Calculations on Ir₂Nb₅Ti (P-4m2) with PBEsol + SOC yield an energy below which phonons contribute half of the electrical resistivity at 77 K of 18 meV.

With HSE06 + SOC, we obtain for Ba₂TeSe₂ (I4/mmm) an intrinsic S at 900 K of -275 μV K⁻¹.

Calculations on cobalt diarsenide (Pnnm) with r2SCAN yield a V/N of 15.3 Å3/atom. Experiment gives CoAs2 (P21/c) a volume of 15.42 Å³/atom (diffraction).

Calculations on cubic yttrium oxyfluoride (F-43m) with HSE06 yield an ε_inf of 3.18, an index of refraction of 1.78, an optical anisotropy Δn of 0.000, a sub-bandgap reflectance of 0.079 and an electronic contribution to the polarizability of 3.92 Å³ per formula unit. In the lab, YOF (orthorhombic) shows a refractive index of 1.76 (at 589 nm).

Calculations on ZnPt₅P (P4/mmm) with r2SCAN yield a λ of 0.32, a proportion of the total e-ph coupling strength λ carried by the three lowest-lying branches of 34 %, a SC transition temperature (Tc) of 0.00 K, an anisotropic T_c of 0.00 K, a phonon-enhanced Sommerfeld coefficient of 9.0 mJ/(K² mol of formula units) and an electronic density of states N(E_F) for both spin directions of 0.41 per eV per atom.

Calculations on 1T-titanium disulfide (P-3m1) with r2SCAN+rVV10 (remark: without LO-TO splitting) yield an ω_max(Γ) of 377 cm^-1.

With r2SCAN, we obtain for Ca2NBr (R-3m) (at 600 K) a 50% thermal conductivity accumulation frequency at 100 nm grain size of 97 cm^-1 and a 90% thermal conductivity accumulation frequency at 100 nm grain size of 275 cm^-1.

Calculations on LaYO3 (P21/m) (at 300 K) with r2SCAN yield a phononic part of the thermal conductivity of 5.9 W m-1 K-1, a lattice contribution to thermal conductivity in the isotopically pure limit of 5.9 W m-1 K-1, a lattice thermal conductivity κ_L for 100 nm grains of 3.5 W m-1 K-1, a thermal diffusivity of the lattice of 3.2 mm²/s, an isochoric heat capacity per unit volume of 1.84 MJ/(m³ K) and a heat-capacity-weighted anharmonic linewidth-to-frequency ratio in percent of 2.2.

Calculations on Ba₂Sb (I4/mmm) with PBEsol + SOC yield a plasma frequency of 2.2 eV, an rms Fermi velocity of 0.31 ×10⁶ m/s, a logarithmic average phonon frequency ω_log of 6.3 meV, a λ-weighted rms phonon frequency √⟨ω²⟩ of 7.2 meV, a λ⟨(ħω)²⟩ of 40 meV² and a phonon energy at which the cumulative electron-phonon coupling λ(ω) reaches half its total of 5.6 meV.

With r2SCAN + SOC, we obtain for BaB6 (Pm-3m) (remark: The undoped crystal's own electrons and holes change the coefficient by 10 μV/K or more up to 10¹⁹ per cm³ at 300 K, up to 10²⁰ at 600 K and up to 10²⁰ at 900 K, and the second set's often at heavier doping and lower temperature too. Those values, of which some even have their sign reversed, hang on the gap, and on giving electrons and holes the same relaxation time. r2SCAN usually makes a gap too narrow. HSE06 gives these bands a gap of 0.40 eV) an undoped Seebeck coefficient α at 300 K (scattering rate ∝ DOS) of -80 μV K⁻¹, an undoped Seebeck coefficient α at 600 K (scattering rate ∝ DOS) of -90 μV K⁻¹ and an undoped Seebeck coefficient α at 900 K (scattering rate ∝ DOS) of -97 μV K⁻¹.

Calculations on half-Heusler SnNiTh (T = 600 K) with r2SCAN yield a median mean free path (MFP) of heat-conducting phonons of 13 nm, a median velocity of the phonons responsible for heat conduction of 2.5 km/s and a median lifetime of heat-carrying phonons of 5.4 ps.

With r2SCAN + SOC, we obtain for free holes in ScBiS₃ (R3c) (remark: The undoped crystal's own electrons and holes change the coefficient by 10 μV/K or more up to 10¹⁸ per cm³ at 900 K, and the second set's often at heavier doping and lower temperature too. Those values hang on the gap, and on giving electrons and holes the same relaxation time. r2SCAN usually makes a gap too narrow. HSE06 gives these bands a gap of 1.61 eV) an absolute Seebeck coefficient S(T = 600 K) at doping level N = 1e+18 cm⁻³ of 680 μV K⁻¹, an absolute Seebeck coefficient S(T = 600 K) at doping level N = 1e+19 cm⁻³ of 482 μV K⁻¹, an absolute Seebeck coefficient S(T = 600 K) at doping level N = 1e+20 cm⁻³ of 285 μV K⁻¹ and an absolute Seebeck coefficient S(T = 600 K) at doping level N = 1e+21 cm⁻³ of 104 μV K⁻¹.

Calculations on praseodymium scandium borate (C2/c) (T = 600 K) with r2SCAN yield a phononic part of the thermal conductivity of 2.0 W m-1 K-1, a lattice contribution to thermal conductivity in the isotopically pure limit of 2.1 W m-1 K-1, a lattice thermal conductivity κ_L for 100 nm grains of 2.0 W m-1 K-1, a thermal diffusivity of the lattice of 0.64 mm²/s, an isochoric heat capacity per unit volume of 3.18 MJ/(m³ K) and a heat-capacity-weighted anharmonic linewidth-to-frequency ratio in percent of 4.3.

With r2SCAN+rVV10 and r2SCAN, we obtain for In₃AsSe₃ (Cm) a wavenumber of the most intense infrared band of 200 cm^-1, an I_IR of the strongest band of 209 km/mol, a combined IR intensity of all vibrational modes of 1269 km/mol and a largest ω_LO among the polar modes of 253 cm^-1.

Calculations on SnCaSeS (Pmm2) with r2SCAN + SOC (remark: The undoped crystal's own electrons and holes change the coefficient by 10 μV/K or more up to 10¹⁸ per cm³ at 300 K, up to 10¹⁹ at 600 K and up to 10¹⁹ at 900 K, and the second set's often at heavier doping and lower temperature too. Those values hang on the gap, and on giving electrons and holes the same relaxation time. r2SCAN usually makes a gap too narrow. HSE06 gives these bands a gap of 0.13 eV) yield a Seebeck coefficient along c at zero doping and T = 300 K of -63 μV K⁻¹, a Seebeck coefficient along c at zero doping and T = 600 K of -34 μV K⁻¹ and a Seebeck coefficient along c at zero doping and T = 900 K of -37 μV K⁻¹.

Calculations on UBa₂Cs₂S₆ (C2/m) (T = 600 K) with r2SCAN+rVV10 yield a lattice thermal conductivity along the a axis within a single 100 nm grain of 0.64 W m-1 K-1, a grain-interior phonon thermal conductivity parallel to b at 100 nm grain size of 0.65 W m-1 K-1 and a lattice contribution to the thermal conductivity along c within one grain of size 100 nm of 0.46 W m-1 K-1.